Calculated properties

Zr2NbSiO8 (Cmmm, No. 65) / DFT (PBE) / density: 5.194 g/cm³ / mean distance to the nearest neighbour: 1.918 Å / lattice constant a: 6.636 Å / lattice constant b: 6.657 Å / lattice constant c: 6.244 Å / mean distance from the Nb site to its 6 nearest neighbours: 2.066 Å
Ba3Sr2V4O15 (P-3m1, No. 164) / PBE+U / volume: 13.1 Å³ per atom
ordered Ge0.125Si0.875 (P-4m2, No. 115), (001)-plane biaxial strain: -2% / PET-MAD-S 1.6 (machine-learned potential) / lowest optical phonon at the zone centre (negative if imaginary): 107.6 cm⁻¹
rock-salt ZrC (Fm-3m) / r2SCAN+rVV10 / volume: 13.0 Å³ per atom [expt.: volume 12.98 Å³/atom (298 K, diffraction)]
GaP (gallium phosphide) (R-3m, No. 166), (0001)-plane biaxial strain: +0.75% / MACE-MPA-0 (machine-learned potential) / energy relative to the unstrained cell: 1.312 meV/atom / mean in-plane stress, positive in tension: 1.322 GPa
MgZn2O3 (Cc, No. 9), -4.5% uniaxial deformation along [001] / MACE-MPA-0 (machine-learned potential) / energy relative to the unstrained cell: 9.034 meV/atom / uniaxial stress, positive in tension: -5.068 GPa
Li2Si2O5 (lithium disilicate) (I41/a, No. 88) / DFT (PBEsol) (remark: doubtful) / hole mass (harmonic mean over directions): 1.783 m_e
CSi5N8 (I-4, No. 82) / DFT (PBEsol) (remark: doubtful) / hole mass (harmonic mean over directions): 1.408 m_e
wurtzite InSb (P63mc) / AM05 (remark: doubtful) / elastic constant C44: 16.58 GPa / Poisson's ratio (Hill average): 0.298 / Vickers hardness (empirical estimate): 2.922 GPa / longitudinal speed of sound in a polycrystal: 3.481 km/s / transverse speed of sound in a polycrystal: 1.868 km/s / elastic Debye temperature: 189.1 K [expt.: InSb (F-43m): Knoop hardness 2.2 GPa, longitudinal speed of sound 3.4 km/s, transverse speed of sound 1.91 km/s (293 K); InSb (sphalerite, F-43m): Poisson's ratio 0.27; InSb (zincblende, F-43m): Debye temperature 200 K (from elastic constants)]
WNbCN (R3m, No. 160) / DFT (PBE) / density: 11.52 g/cm³ / mean distance to the nearest neighbour: 2.160 Å / lattice constant a: 3.148 Å / lattice constant c: 15.25 Å / mean distance from the W site to its 6 nearest neighbours: 2.216 Å
alpha-quartz silica / SCAN (remark: doubtful: it includes the strain energy of another functional's geometry) / formation energy: -3.09 eV per atom [expt.: formation enthalpy -911 kJ/mol (α-quartz, 298 K)]
NbMo (Cmmm, No. 65), (100)-plane biaxial strain: +3% / SCAN / density of states within about 0.2 eV of the Fermi level: 0.668 states/eV per atom / mean Fermi velocity: 7.109 10⁵ m/s / energy relative to the unstrained cell: 36.13 meV/atom / mean in-plane stress, positive in tension: 11.21 GPa
ordered AlP0.5As0.5 (P3m1, No. 156) / MS2 / calculated smallest direct gap: 2.591 eV
ordered CdI1.5Cl0.5 (R-3m, No. 166), (0001)-plane biaxial strain: +1.6% / PET-OMAD-S+D3(BJ) (machine-learned potential) / energy relative to the unstrained cell: 2.688 meV/atom / mean in-plane stress, positive in tension: 0.841 GPa
ZnSiN2 (zinc silicon nitride) (P3m1, No. 156) / DFT (PBE) / elastic constant C13: 76.82 GPa / elastic constant C33: 367.4 GPa / elastic constant C44: 72.17 GPa
stannite Cu2HgGeS4, +2.25% (001) biaxial strain, out-of-plane dimension fixed / r2SCAN meta-GGA / lowest optical phonon at the zone centre (negative if imaginary): 45.72 cm⁻¹
ordered ZnS0.5Te0.5 (P3m1, No. 156) / DFT (PBEsol) / mean electron effective mass: 0.11 electron masses
CuGaCd (Pmmm, No. 47), (001)-plane biaxial strain: -2.25% / r2SCAN meta-GGA / density of states within about 0.2 eV of the Fermi level: 0.281 states/eV per atom / mean Fermi velocity: 11.03 10⁵ m/s
Hf2ZrTi2N5 (R3m, No. 160), (0001)-plane biaxial strain: +1.5% / r2SCAN meta-GGA / density of states within about 0.2 eV of the Fermi level: 0.331 states/eV per atom
SnSiO4 (Cmmm), +1.5% biaxial strain in the (010) plane, other dimensions held / r2SCAN+rVV10 / calculated band gap: 2.60 eV
Ni3AgIn2 (I4mm, No. 107) / DFT (PBEsol) / volume: 15.5 Å³ per atom
TiSi3O8 (C2/m, No. 12) / HSE06 hybrid DFT / calculated smallest direct gap: 3.504 eV
ordered TiSe0.5Te1.5 (P21/m, No. 11) / optB88-vdW / volume: 27.5 Å³ per atom
Zr5CN4 (C2/m, No. 12) / r2SCAN meta-GGA / shortest distance from C to its first shell of neighbours: 2.271 Å / longest distance from C to its first shell of neighbours: 2.294 Å
CuNi (P-6m2, No. 187), at p = 2.5 GPa / DFT (PBE) / lattice constant a: 2.499 Å / lattice constant c: 4.153 Å / density: 9.036 g/cm³ / mean distance to the nearest neighbour: 2.499 Å / shortest distance from Ni to its first shell of neighbours: 2.499 Å / longest distance from Ni to its first shell of neighbours: 2.529 Å
ordered Mg0.5Cd0.5Se (P63mc, No. 186) / DFT (PBE) / density: 4.319 g/cm³ / mean distance to the nearest neighbour: 2.620 Å / lattice constant a: 4.322 Å / lattice constant c: 14.01 Å / mean distance from the Cd site to its 4 nearest neighbours: 2.674 Å
CsAu3O2 (P-3m1, No. 164) / PBEsol+U (remark: doubtful: it relaxed to a cell whose proportions differ from the given one's by over 8%) / volume: 23.9 Å³ per atom
Ge2BiAsTe5 (P3m1, No. 156) / HSE06@PBE / calculated smallest direct gap: 0.624 eV
ordered Ge0.5Si0.5S2 (P-4m2, No. 115) / DFT-LDA (remark: doubtful) / hole mass (harmonic mean over directions): 0.957 m_e
PtTeSe (P3m1, No. 156) / WC / density of states within about 0.2 eV of the Fermi level: 0.345 states/eV per atom / mean Fermi velocity: 5.087 10⁵ m/s
FeCo2Pd (P4/mmm, No. 123) / DFT (PBE) / net magnetic moment: 1.61 μB per atom
Hf2ZrCN (R3m), -0.5% biaxial strain in the (0001) plane / r2SCAN meta-GGA / strain normal to the (0001) plane: 0.236 %